First-principles data

Mn2FePtZn4 [Pmmm, #47], uniaxially strained by +2% along [100] by GGA-PBEsol => net moment 1.07 μB/atom
InSb5Al2N8 [I-4m2, #119] by GGA-PBEsol => volume 15.5 Å³/atom
Zn6SSe5 [R3, #146] by r2SCAN+D3(BJ) => hole mass (harmonic mean over directions) 0.367 m_e
marcasite FeTe2 [Pnnm], +1% uniaxial strain along [010] by GGA-PBE => volume 21.5 Å³/atom; vs expt.: unstrained FeTe2 (Pnnm): volume = 21.44 Å³/atom (diffraction)
LaAuIn [P-62m] by GGA-PBE => density of states within about 0.2 eV of the Fermi level 0.503 states/eV per atom
Na2Sb2O3S3 [R3] by r²SCAN => volume 18.7 Å³/atom
β-InSe by GGA-PBE (remark: doubtful: it includes the strain energy of another functional's geometry) => energy relative to the R3m structure -1.05 meV/atom
Rh2S3 [R-3c, #167], at 3 GPa by r²SCAN => lowest optical phonon at the zone centre (negative if imaginary) 162.3 cm⁻¹
Y2In2AlN5 [R-3m, #166], (0001) biaxial strain, ε = +2% by GGA-PBEsol => mean electron mass 0.17 m_e
SrZrO3 [P4mm, #99] by GW (G0W0 from PBE) => calculated smallest direct gap 5.350 eV
SrAl2TiO6 [R32, #155], at 6 GPa by vdW-DF => calculated smallest direct gap 1.836 eV
AgTe3 [Im-3m] by GGA-PBE => volume 29.0 Å³/atom; vs expt.: AgTe3 (R3m): volume = 28.44 Å³/atom (diffraction)
FeAs [Fm-3m, #225] by MS2 (remark: not the ground state; doubtful: it includes the strain energy of another functional's geometry) => energy of formation 0.27 eV/atom; vs expt.: FeAs (westerveldite, Pnma): formation enthalpy = -43.51 kJ/mol (298.15 K)
Rb [Im-3m, #229] by PBE+D3(BJ) => volume 85.6 Å³/atom; vs expt.: volume = 88.23 Å³/atom (77 K, diffraction)
Cu2Sc3GaO8 [R-3m, #166], (11-20) biaxial strain, ε = -3% by r²SCAN => calculated band gap 0.00 eV
Ta2O5 [C2/m, #12], +1.6% [010] uniaxial strain, lateral dimensions fixed by HSE06@PBE => calculated band gap 4.93 eV; vs expt.: unstrained Ta2O5 (phase not stated): band gap = 3.9 eV